Formula; Symmetry; System; measured; Method; Volume [Å³/atom]
CaPt2GaSn; P4/nmm; -; -; SCAN; 19.9
Mo2Sn2C; P63/mmc; -; -; r2SCAN; 17.1
ScZrCoZn; P4mm; -; -; MACE-MPA-0 (machine-learned potential); 17.2
Pd7Ge; Fm-3m; +2.4% isotropic strain within the (001) plane; -; PET-OMat-S (machine-learned potential); 15.4
SrSiCl6; Fm-3m; -; -; PET-MAD-S 1.6 (machine-learned potential); 32.9
C8H8N18O8; P-1; -; volume 10.31 Å³/atom (85 K, diffraction); r2SCAN+D4; 10.1
Zr4Pd5In; P4/mmm; ε_[110] = +2%, uniaxial; -; MACE-MPA-0 (machine-learned potential); 19.0
CaPb2; R-3m; -; -; PBEsol; 32.9